Calculated properties

trigonal Na2BePbP2 in P3m1, No. 156; MN12-SX; calculated band gap: 1.05 eV
orthorhombic CHN in Imm2, No. 44; HSE03; calculated band gap: 7.75 eV
CaNiO in P42/mmc, on the lattice of CaNiN; GGA-PBEsol; calculated band gap: 0.00 eV
rhombohedral PbSnO3 in R-3, No. 148, uniaxial strain ∥ [1-100]: +4.5%; HSE; calculated band gap: 3.90 eV; vs experiment: unstrained PbSnO3 (Fd-3m): band gap = 2.8 eV (powder, UV-vis diffuse reflectance)
monoclinic K4NiO4 in C2/m, No. 12, spins antiparallel between neighbouring (010) planes; HSE; calculated band gap: 1.55 eV
tetragonal La3Mg4Y in P4/mmm, No. 123; WC; calculated band gap: 0.00 eV
trigonal Hf4SnS3Se7 in P3m1, No. 156; LAK; calculated band gap: 0.75 eV
rhombohedral CuPtO3 in R-3, No. 148; GGA-PBEsol; calculated band gap: 0.00 eV
monoclinic Sr2PdI in P2_1/m, No. 11; vdW-DF2; calculated band gap: 0.00 eV
gray As in R-3m, No. 166, +1.2% biaxial strain parallel to (0001); LDA+SOC; calculated band gap: 0.00 eV; vs experiment: unstrained As (Cmce): band gap = 0.29 eV (quoted from a scanning tunnelling study)
tetragonal Mn2SnAl in P4/mmm, No. 123; r²SCAN (remark: doubtful: it relaxed to a cell whose proportions differ from the given one's by over 8%); calculated band gap: 0.00 eV
tetragonal In2GeTe in I-42d, No. 122; HSE; calculated band gap: 0.41 eV
monoclinic SnPt2O6 in C2/m, No. 12, shear strain of +1.5% between the [001] and [010] directions; rev-vdW-DF2; calculated band gap: 1.45 eV
rhombohedral NiCdF6 in R-3, No. 148, uniaxial strain ∥ [0001]: +2%; MN12-SX; calculated band gap: 4.36 eV
rhombohedral Ta5Cr2 in R-3m, No. 166, +0.75% biaxial strain parallel to (0001); GGA-PBEsol; calculated band gap: 0.00 eV
orthorhombic Sc2SnSb in Cmcm, No. 63; LDA; calculated band gap: 0.00 eV
CoPt5 in Cmmm; LAK; calculated band gap: 0.00 eV
orthorhombic Hf4NbCrN6 in Amm2, No. 38; HSE; calculated band gap: 0.00 eV
triclinic C12H12N2Se2 in P-1, No. 2, under 3 GPa pressure; HISS+SOC; calculated band gap: 3.24 eV
L12 Ni3In; TPSS; calculated band gap: 0.00 eV; vs experiment: Ni3In (P63/mmc): band gap = 0 eV (a metal, no gap)
orthorhombic Ba2BiTaO6 in Pmm2, No. 25; HSE; calculated band gap: 2.72 eV; vs experiment: Ba2BiTaO6 (R-3): band gap = 3.2 eV (film, 40 nm, optical absorption)
Ca2ScMoO6 in C2/m; vdW-DF-cx; calculated band gap: 0.00 eV
monoclinic TiPtAg2 in P2_1/m, No. 11; HSE12s; calculated band gap: 0.00 eV
CdZn4Se3Te2 in Cm, -0.8% biaxial strain in the (001) plane; HSE; calculated band gap: 1.62 eV
monoclinic Al2SnGeO7 in Cm, No. 8; HSE; calculated band gap: 4.56 eV
triclinic Sn4Ge10SiC in P1, No. 1; HSE; calculated band gap: 0.20 eV
trigonal RuNiCu9Al in P3m1, No. 156; BLYP; calculated band gap: 0.00 eV
double perovskite Ba2YSbO6 in Fm-3m, +2.25% shear strain between [110] and [001]; HSE; calculated band gap: 5.74 eV
monoclinic ordered Cu2GeTe0.5S0.5Se2 in Cm, No. 8, biaxially strained by -3% in the (010) plane, cell otherwise fixed; HSE; calculated band gap: 1.01 eV
cubic perovskite LaGaO3; DD-RSH-CAM; calculated band gap: 5.55 eV; vs experiment: LaGaO3 (orthorhombic perovskite, Pnma): band gap = 4.4 eV
chalcopyrite CuBSe2 in I-42d, No. 122; HSE; calculated band gap: 2.41 eV
trigonal ordered NbPtSe2.5Te1.5 in P3m1, No. 156; rev-vdW-DF2; calculated band gap: 0.00 eV